GaBP2 in R3m, +1.5% biaxial strain in the (10-10) plane
functional: LDA
volume per atom: 15.7 Å3/atom

rhombohedral Al4C3 in R-3m
functional: r²SCAN
a-axis lattice constant: 3.337 Å
unit-cell parameter c: 24.95 Å
crystal density: 2.981 g/cm3
mean nearest-neighbour distance: 1.962 Å
smallest first-neighbour distance of aluminum: 1.914 Å
longest center-to-vertex distance in the Al coordination polyhedron: 2.161 Å
experimental value: a = 3.338, c = 24.989 Å (X-ray diffraction), density 2.99 g/cm³ (theoretical density)

Ti2Si in Immm
functional: rSCAN
average DOS within approximately ±0.2 eV of the Fermi level: 0.639 states/eV per atom
Fermi-surface average of vF: 2.903 10⁵ m/s

Cs2RbIrO6 in Fm-3m
functional: HSE
formation energy per atom: -0.77 eV per atom

CrIr5 in Cmmm
functional: GGA-PBEsol
formation energy per atom: -0.14 eV per atom

Li6Cl2I3Br in P1
functional: PET-OMAD-S (machine-learned potential)
G_VRH: 5.82 GPa
Young's modulus (Voigt–Reuss–Hill average): 15.82 GPa
maximum phonon frequency at Γ (simulation cell): 368.6 cm-1
enthalpy of mixing ΔH_mix from the Imm2 end members Li3ClI2 and Li3ClBr2: 2.436 meV per atom
Poisson's ratio (Hill): 0.359
longitudinal sound speed in the polycrystalline material: 2.955 km/s

Sr3Au2Mg2P4 in P-3m1, on the lattice of Sr3Ag2Mg2P4
functional: r²SCAN
mean nearest-neighbour distance: 2.739 Å
average nearest-neighbor distance at the 3-coordinate Au site: 2.520 Å

NbVPd8 in Cmmm
functional: PET-OMat-S (machine-learned potential)
wavenumber of the lowest-lying optical phonon at the Brillouin zone centre (negative if imaginary): 82.88 cm-1

YAu2Si2 in I4/mmm
functional: r²SCAN
volume per atom: 18.4 Å3/atom

ordered In0.6Ga0.4As in R3m, on the lattice of In3Ga2P5
functional: HISS
theoretical band gap Eg: 1.26 eV

W3MoSe8 in P-6m2
functional: GFN1-xTB (tight binding)
remark: doubtful: it relaxed to a cell whose proportions differ from the given one's by over 8%; without LO-TO splitting
top zone-centre optical mode: 309 cm-1

InGa3AlAs2Sb3 in Cm
functional: HSE
theoretical band gap Eg: 0.81 eV

V3Mn6Zn2Cd in Cmmm
functional: GGA-PBEsol
remark: doubtful
average DOS within approximately ±0.4 eV of the Fermi level: 0.625 states/eV per atom
degree of spin polarisation around EF: -39.53 %
G_VRH: 83.28 GPa
Young's modulus (Voigt–Reuss–Hill average): 212.2 GPa
maximum phonon frequency at Γ (simulation cell): 300.3 cm-1
largest atomic spin magnetic moment: 1.975 μB

AgCu in P4/nmm, on the lattice of RhCu
functional: GGA-PBEsol
average DOS within approximately ±0.2 eV of the Fermi level: 0.255 states/eV per atom

Ag4C2S3O3 in Pm
functional: BEEF-vdW
remark: doubtful: it relaxed to a cell whose proportions differ from the given one's by over 8%
orientationally averaged effective hole mass (harmonic average): 1.514 mₑ
enthalpy of mixing ΔH_mix from the P21/m end members Ag2CO3 and Ag2CS3: -28.82 meV per atom

In2Al2PSbAs2 in Pm
functional: PBEsol+D3(BJ)+SOC
maximum phonon frequency at Γ (simulation cell): 401.4 cm-1
enthalpy of mixing ΔH_mix from the Pmm2 end members In2Al2PAs3 and In2Al2PSb3: 15.34 meV per atom

Mg2NBr in R-3m
functional: PET-OMat-S+D3(BJ) (machine-learned potential)
formation energy per atom: -1.19 eV per atom

Rb2AuInBr4 in P2/m
functional: GGA-PBEsol
volume per atom: 37.1 Å3/atom

Co3NiAl4 in Im-3m
functional: MACE-MPA-0 (machine-learned potential)
volume per atom: 11.7 Å3/atom

TaB in Cmcm, +0.8% biaxial strain in the (001) plane
functional: HSE
average DOS within approximately ±0.2 eV of the Fermi level: 0.192 states/eV per atom
Fermi-surface average of vF: 7.190 10⁵ m/s
E_strained − E_unstrained: 2.783 meV per atom
avg. in-plane stress (+ = tension): 4.916 GPa

MgCd2ZnSe4 in Cm
functional: r²SCAN
orientationally averaged effective hole mass (harmonic average): 0.383 mₑ
maximum phonon frequency at Γ (simulation cell): 290.2 cm-1
enthalpy of mixing ΔH_mix from the Cm end members Cd3ZnSe4 and Mg3ZnSe4: 4.263 meV per atom

Mg4N2Se in Cmcm
functional: GGA-PBEsol
theoretical band gap Eg: 0.85 eV

LaYOs2Ge2Si4 in Amm2
functional: SevenNet-l3i5 (machine-learned potential)
volume per atom: 18.7 Å3/atom

Au2Al in Fm-3m
functional: GGA-PBEsol
remark: without LO-TO splitting
top zone-centre optical mode: 282 cm-1